DFT results

Calculations on CsZnAs (space group C2/m) (at 2 GPa) with DFT (PBEsol) (remark: without LO-TO splitting) yield a highest phonon wavenumber at q = 0 (without LO–TO splitting) of 276 cm-1.

Calculations on AlN (space group Fm-3m, no. 225) (biaxially strained by -2.4% in the (001) plane) with AM05 (remark: without LO-TO splitting) yield a highest phonon wavenumber at q = 0 (without LO–TO splitting) of 567 cm-1. Measurements on AlN (F-43m) find a highest zone-centre phonon of 646 cm⁻¹ (film, infrared spectroscopic ellipsometry).

Calculations on rhombohedral perovskite KNbO3 (+1.5% [11-20]/[1-100] shear strain) with r²SCAN+D3(BJ)-ATM (remark: without LO-TO splitting) yield a highest phonon wavenumber at q = 0 (without LO–TO splitting) of 589 cm-1. In experiments on unstrained KNbO3 (R3m), the highest zone-centre phonon is 600 cm⁻¹ (A1(TO) frequency).

With PET-MAD-S 1.6 (machine-learned potential), we obtain for B3PAsSb (space group P3m1) (-2.25% biaxial strain in the (0001) plane, other dimensions held) (remark: without LO-TO splitting) a highest phonon wavenumber at q = 0 (without LO–TO splitting) of 824 cm-1.

With DFT (PBEsol), we obtain for Zr3MoRu2 (space group P4/mmm) (remark: without LO-TO splitting) a highest phonon wavenumber at q = 0 (without LO–TO splitting) of 261 cm-1.

Calculations on orthorhombic LaTaO4 (biaxially strained by -2.4% in the (010) plane) with DFT (r2SCAN) (remark: without LO-TO splitting) yield a highest phonon wavenumber at q = 0 (without LO–TO splitting) of 842 cm-1. In experiments on unstrained LaTaO4 (P21/c), the highest zone-centre phonon is 832 cm⁻¹ (polycrystal, 97.5% dense, infrared reflectivity fit).

With DFT (PBEsol), we obtain for NiAs-type BaO (ε_biax = -3% in the (11-20) plane, all other strains zero) (remark: without LO-TO splitting) a highest phonon wavenumber at q = 0 (without LO–TO splitting) of 458 cm-1. In experiments on unstrained BaO (Fm-3m), the highest zone-centre phonon is 146 cm⁻¹ (infrared TO mode).

Calculations on Y2Pd2Ge (space group Immm, no. 71) with DFT (PBEsol) (remark: without LO-TO splitting) yield a highest phonon wavenumber at q = 0 (without LO–TO splitting) of 215 cm-1.

Calculations on SrIrRhB2 (space group I-4m2, no. 119) with DFT (r2SCAN) (remark: without LO-TO splitting) yield a highest phonon wavenumber at q = 0 (without LO–TO splitting) of 563 cm-1.

With DFT (r2SCAN), we obtain for RuRh4Ga5 (space group P4/mmm, no. 123) (remark: without LO-TO splitting) a highest phonon wavenumber at q = 0 (without LO–TO splitting) of 253 cm-1.

With hybrid DFT (HSE06), we obtain for Cu3Si2 (space group R-3m) (remark: without LO-TO splitting) a highest phonon wavenumber at q = 0 (without LO–TO splitting) of 322 cm-1.

Calculations on RuW3CN3 (space group Amm2, no. 38) with DFT (PBEsol) (remark: without LO-TO splitting) yield a highest phonon wavenumber at q = 0 (without LO–TO splitting) of 670 cm-1.

Calculations on VB2F8 (space group C2/m) with HSE06+D3(BJ) (remark: without LO-TO splitting) yield a highest phonon wavenumber at q = 0 (without LO–TO splitting) of 1263 cm-1.

With Stillinger-Weber (force field), we obtain for Cd2HgZnS4 (space group R3m, no. 160) (+3% uniaxial deformation along [1-100], cell otherwise fixed) (remark: without LO-TO splitting) a highest phonon wavenumber at q = 0 (without LO–TO splitting) of 429 cm-1.

Calculations on Mg2NiAg (space group Fm-3m, no. 225) with DFT (PBEsol) (remark: without LO-TO splitting) yield a highest phonon wavenumber at q = 0 (without LO–TO splitting) of 283 cm-1.

With r²SCAN+D3(BJ), we obtain for LuScSe2BrCl (space group Pmm2, no. 25) (remark: without LO-TO splitting) a highest phonon wavenumber at q = 0 (without LO–TO splitting) of 297 cm-1.

With hybrid DFT (HSE06), we obtain for Nb2RuCu (space group Fm-3m, no. 225) (remark: without LO-TO splitting) a highest phonon wavenumber at q = 0 (without LO–TO splitting) of 180 cm-1.

Calculations on dolomite-type SrMgC2O6 (biaxially strained by +2% in the (0001) plane) with DFT (PBEsol) (remark: without LO-TO splitting) yield a highest phonon wavenumber at q = 0 (without LO–TO splitting) of 1423 cm-1.

Calculations on SrPdH6 (space group R-3m, no. 166) (-0.75% [0001] uniaxial strain) with DFT (r2SCAN) (remark: without LO-TO splitting) yield a highest phonon wavenumber at q = 0 (without LO–TO splitting) of 2036 cm-1.

Calculations on SnHgS2 (space group R3m, no. 160) with PET-MAD-S 1.6 (machine-learned potential) (remark: without LO-TO splitting) yield a highest phonon wavenumber at q = 0 (without LO–TO splitting) of 299 cm-1.

Calculations on ordered Ga0.75Al0.25N (space group R3m, no. 160) with PET-OMat-S (machine-learned potential) (remark: without LO-TO splitting) yield a highest phonon wavenumber at q = 0 (without LO–TO splitting) of 753 cm-1.

With CAM-B3LYP, we obtain for SnO2 (space group Pbca, no. 61) (biaxially strained by +1.5% in the (001) plane) (remark: doubtful: this method may have relaxed the cell to another structure than the given one; without LO-TO splitting) a highest phonon wavenumber at q = 0 (without LO–TO splitting) of 739 cm-1. When unstrained SnO2 (rutile, P42/mnm) is measured, the highest zone-centre phonon is 782 cm⁻¹ (single crystal, B2g, Raman active).

With PET-MAD-S 1.6 (machine-learned potential), we obtain for Zr2Si (space group I4/mcm, no. 140) (cell parameters taken from Zr2Ge) (remark: without LO-TO splitting) a highest phonon wavenumber at q = 0 (without LO–TO splitting) of 306 cm-1.

With MACE-MPA-0 (machine-learned potential), we obtain for LaSc2O4I (space group P4/mmm, no. 123) (remark: without LO-TO splitting) a highest phonon wavenumber at q = 0 (without LO–TO splitting) of 515 cm-1.